We ran r2SCAN on Fe5CrTi6N2 (space group P4mm, no. 99) and found that its volume is 12.4 Å3/atom.

We ran PBEsol on the (110) facet of VNbSrNaO6 (space group Fdd2, no. 43) and found that its electron work function is 3.84 eV.

We ran r2SCAN+rVV10 on IrZrPtS5 (space group Pm, no. 6) and found that its calculated density is 6.76 g/cm³, its E_hull (compound itself excluded from the hull) is 53 meV/atom, its energy of cohesion is 5.33 eV atom⁻¹ and its Fermi-level density of states is 0.04 per eV per atom.

We ran r2SCANh on LAO (space group P-1, no. 2) and found that its volume is 13.5 Å3/atom. When LaAlO3 (Pm-3m) is measured, the volume is 11.08 Å³/atom (diffraction).